Computed values

[r2SCAN] Hf3CoIr2Bi3 (Imm2): bulk modulus = 143 GPa
[PBEsol] V2NH (P-3m1): bulk modulus = 258 GPa
[r2SCAN] CaBiO3 (R3): bulk modulus = 115 GPa
[r2SCAN+U] KNaNi2O4 (C2/m): bulk modulus = 116 GPa
[PBEsol] Tm2BeB3C2 (Pmc2_1): bulk modulus = 178 GPa
[r2SCAN] Sn5SeS4 (Ama2): bulk modulus = 19 GPa
[r2SCAN] TaSi2 (Fddd): bulk modulus = 175 GPa [experimental value: TaSi2 (P6422): bulk modulus = 192.5 GPa (295 K, resonant ultrasound spectroscopy)]
[r2SCAN] Mg8TiSn7N16 (P1): bulk modulus = 133 GPa